First-principles data

We ran DFT-PBEsol on Au4Al in I4/m and found that its lattice constant a is 7.272 Å, its lattice parameter c is 3.125 Å, its mass per unit volume is 16.37 g/cm³, its average distance from each atom to its closest neighbor is 2.633 Å and its mean interatomic distance between gold and its 12 nearest neighbouring atoms is 2.907 Å. Experiment gives Au4Al (cubic) a density of 16.38 g/cm³ (X-ray density from lattice constant). We ran DFT (r2SCAN) on rhombohedral Rh3Zr2Si in #166 and found that its lattice constant a is 5.324 Å, its lattice parameter c is 11.65 Å, its mass per unit volume is 9.049 g/cm³ and its average distance from each atom to its closest neighbor is 2.602 Å. When cubic AlCuPdIr in #216 is calculated with DFT (r2SCAN), the lattice constant a is 5.974 Å, the mass per unit volume is 12.12 g/cm³ and the average distance from each atom to its closest neighbor is 2.587 Å. When monoclinic AuAg2Pd6Mg3 in #12 (+1.6% biaxial strain in the (001) plane) is calculated with DFT (r2SCAN), the lattice constant a is 9.590 Å, the b-axis lattice constant is 5.938 Å, the lattice parameter c is 6.838 Å, the mass per unit volume is 9.639 g/cm³, the average distance from each atom to its closest neighbor is 2.760 Å and the shortest Ag–X distance (X in the first shell) is 2.753 Å. We ran DFT (r2SCAN) on hexagonal CaNaP in #189 and found that its lattice constant a is 7.394 Å, its lattice parameter c is 4.305 Å, its mass per unit volume is 2.299 g/cm³ and its average distance from each atom to its closest neighbor is 2.902 Å. When triclinic MnC2N2S2 in #2 is calculated with rVV10, the lattice constant a is 3.914 Å, the b-axis lattice constant is 5.674 Å, the lattice parameter c is 6.031 Å, the mass per unit volume is 2.307 g/cm³ and the average distance from each atom to its closest neighbor is 1.432 Å. When rhombohedral PtRbCsH2 in #160 is calculated with hybrid DFT (HSE06), the lattice constant a is 5.419 Å, the lattice parameter c is 18.25 Å, the mass per unit volume is 4.460 g/cm³ and the average distance from each atom to its closest neighbor is 2.186 Å. When Ca4Sn2SeS7 in Pm is calculated with DFT (r2SCAN), the lattice constant a is 7.139 Å, the b-axis lattice constant is 3.966 Å, the lattice parameter c is 11.51 Å, the mass per unit volume is 3.572 g/cm³, the average distance from each atom to its closest neighbor is 2.638 Å and the β (conventional cell) is 90.04 deg. We ran DFT (r2SCAN) on M'-type yttrium tantalate (-1.5% biaxial strain in the (010) plane) and found that its lattice constant a is 5.039 Å, its b-axis lattice constant is 5.540 Å, its lattice parameter c is 5.226 Å, its mass per unit volume is 7.650 g/cm³, its average distance from each atom to its closest neighbor is 1.963 Å and its shortest Ta–X distance (X in the first shell) is 1.863 Å. Experiment gives YTaO4 (M' monoclinic, P2/c) a = 5.295, b = 5.46, c = 5.108 Å (300 K, P2/a setting, powder XRD, on the paper's own axes) and a density of 7.55 g/cm³ (lightly doped phosphor). We ran DFT-PBEsol on antifluorite potassium sulfide (+3% uniaxial strain along [111]) and found that its lattice constant a is 7.375 Å, its mass per unit volume is 1.827 g/cm³, its average distance from each atom to its closest neighbor is 3.174 Å, its shortest S–X distance (X in the first shell) is 3.174 Å, its distance from sulfur to the furthest atom in its first coordination sphere is 3.253 Å and its mean transverse strain ε_trans is -0.882 %. In experiments on unstrained K2S (fluorite, Fm-3m), a = 7.39 Å (X-ray diffraction) and the density is 1.81 g/cm³ (pycnometric). When triclinic Ga2ZnSTe2Se in #1 is calculated with DFT (r2SCAN), the lattice constant a is 5.763 Å, the b-axis lattice constant is 5.832 Å, the lattice parameter c is 6.863 Å, the mass per unit volume is 5.061 g/cm³, the average distance from each atom to its closest neighbor is 2.426 Å and the shortest S–X distance (X in the first shell) is 2.314 Å. We ran r²SCAN+D3(BJ) on PbCl4 in C2/c (at 4.5 GPa) and found that its lattice constant a is 11.23 Å, its b-axis lattice constant is 4.943 Å, its lattice parameter c is 9.693 Å, its mass per unit volume is 4.793 g/cm³, its average distance from each atom to its closest neighbor is 2.386 Å and its shortest Cl–X distance (X in the first shell) is 2.386 Å.